DFT results

WC gives Al2AsSb (space group P-4m2) a hole effective mass m_h* harmonically averaged over directions of 0.187 m_0, a G_VRH of 33.45 GPa, a Hill-averaged Young's modulus of 85.13 GPa, an elastic stiffness c11 of 113.8 GPa and an elastic stiffness c12 of 26.52 GPa.
rSCAN predicts that a nanosheet of Ga1 Te1 (+2% biaxial strain in its plane) has a calculated E_g (direct) of 1.962 eV.
PBEsol gives MnCoPt (space group I4mm) (on the lattice of MnCoNi) a mean nearest-neighbour distance of 2.330 Å and a ⟨d_NN⟩ (Pt site, 10-fold coordination) of 2.461 Å.
r2SCAN gives Ta3As5 (space group Pmmm) a mean atomic volume of 17.1 Å³ per atom.
MS2 predicts that C2 Ta1 V1 (space group P6̄m2) (+2% uniaxial strain along [0001], other dimensions held) (remark: doubtful) has a ⟨v_F⟩ of 3.329 10⁵ m/s.
r2SCAN gives rock-salt CrN (-1% uniaxial strain along [111]) (remark: not the ground state; doubtful: the average over energy may be far from the value at the Fermi level itself, and can even change the other way) a density of electronic states g(E) within roughly 0.2 eV on either side of the Fermi level of 0.380 states/eV per atom.
GFN1-xTB (tight binding) gives Ge2 Sn1 (space group P6̄m2) (-1% biaxial strain in the (0001) plane) an energy relative to the unstrained structure of 1.422 meV per atom and a mean biaxial stress (tension positive) of -0.709 GPa.
PBEsol gives Au1 In4 Ni1 Sn4 (space group C2) a mean atomic volume of 23.0 Å³ per atom.
r2SCAN gives Ge1 O6 Si2 (space group C222) (-1.6% biaxial strain in the (001) plane) an energy relative to the unstrained structure of 2.894 meV per atom and a mean biaxial stress (tension positive) of -1.993 GPa.
PBEsol gives YAH (YAlO₃) (-2.4% uniaxial strain along [1-100], other dimensions held) a hole effective mass m_h* harmonically averaged over directions of 1.158 m_0, an energy relative to the unstrained structure of 6.058 meV per atom and a stress along the uniaxial loading direction (positive for tension) of -6.731 GPa.
RPBE gives a sheet of SnSSe a calculated E_g (direct) of 1.217 eV.
GW (G₀W₀@PBE) gives Zn3SSe2 (space group P3m1) (+0.5% uniaxial strain along [1-100]) a calculated E_g (direct) of 2.367 eV.
EAM (force field) predicts that PtCu (space group I41/amd) has a mean atomic volume of 12.8 Å³ per atom.
PBE predicts that Ba1 Ga2 Zn2 (space group P4/nmm) has a mean atomic volume of 22.7 Å³ per atom.
PBE gives InAlO3 (space group R32) a CBM effective mass of 0.26 m_0.
PBE predicts that B2 Cr1 Zr2 (space group P4/mbm) (spins ferromagnetic) has a unit-cell parameter a of 6.208 Å, a lattice parameter c of 3.409 Å, a ρ_calc of 6.473 g/cm3 and a mean nearest-neighbour distance of 2.243 Å.
GW (G₀W₀@PBE) gives O2 Sr1 (space group I4/mmm) (on the lattice of BaO2) a calculated E_g of 4.85 eV.
LAK gives tetragonal HfO₂ (remark: doubtful: it includes the strain energy of another functional's geometry) a total-energy difference E − E_P21/c of 53.68 meV per atom.
LDA predicts that Ge1 Ir2 Si2 (space group I4/mmm) (+2.25% biaxial strain in the (001) plane) has a mean atomic volume of 16.1 Å³ per atom.
LDA predicts that bcc Fe (space group Im3̄m) has a θ_D^el of 554.4 K. In the lab, Fe (Im-3m) shows a Debye temperature of 453 K (calorimetric, heat capacity Debye fit).
PBE0 predicts that ScGaN2 (space group Fd-3m) has a calculated E_g of 3.27 eV.
PET-OMAD-S (machine-learned potential) gives Hg1 Pb1 Se1 Te1 (space group P4/mmm) a mean atomic volume of 28.3 Å³ per atom.
RPBE predicts that L12 NbRu₃ has a density of electronic states g(E) within roughly 0.2 eV on either side of the Fermi level of 1.175 states/eV per atom and a ⟨v_F⟩ of 4.678 10⁵ m/s.
r2SCAN+D3(BJ) predicts that NbS2Cl2 (space group C2/m) (-0.8% uniaxial strain along [100]) has a unit-cell parameter a of 6.198 Å, a cell length b of 11.12 Å, a lattice parameter c of 6.629 Å, a ρ_calc of 3.542 g/cm3, a mean nearest-neighbour distance of 2.320 Å and a smallest first-neighbour distance of sulfur of 2.000 Å. In experiments on NbS2Cl2 (C2/m), a = 6.278, b = 11.091, c = 6.693 Å (crystal structure determination, on the paper's own axes). In experiments on unstrained NbS2Cl2 (monoclinic, C2/m), the density is 3.45 g/cm³ (X-ray density).